Calculated properties

crystal  symmetry  system  theory  remark  result  observed
MoReS4  C2/m  -  rev-vdW-DF2  -  density of states within about 0.4 eV of the Fermi level 0.407 states/eV per atom  -
Al3AsGa3Sb5  P1  Se-on-Sb substitution (site 3 of 5), 1 of 10 replaced  PET-MAD-S 1.6+D3(BJ) (machine-learned potential)  -  substitution energy -0.70 eV  -
Ga3P2As  P3m1  -  WC  -  volume 21.4 Å³ per atom  -
wurtzite BN  -  (11-20) face, 7.6 Å thin film  PBE  -  calculated smallest direct gap 4.236 eV  BN (hexagonal (layered), P63/mmc): smallest direct gap = 6.42 eV (film, 300 K, photocurrent excitation spectroscopy)
Al2AsP  Cm  (010) face, 11.9 Å thin film  PBE0@PBE  -  calculated smallest direct gap 2.877 eV  -
α-PtTi  -  Zn-on-Pt substitution, 1 of 16 replaced  r2SCAN  doubtful: it includes the strain energy of another functional's geometry  substitution energy 1.39 eV  -
8H-CSi  -  Al-on-Si substitution (site 1 of 4), 12.5% Al substitution  MS2  doubtful  net spin moment of the cell 0.000 μB; largest spin moment on one atom 0.000 μB  -
CrO4Ti  Cmmm  -  PET-OMat-S (machine-learned potential)  -  lowest optical phonon at the zone centre (negative if imaginary) -263.3 cm⁻¹  -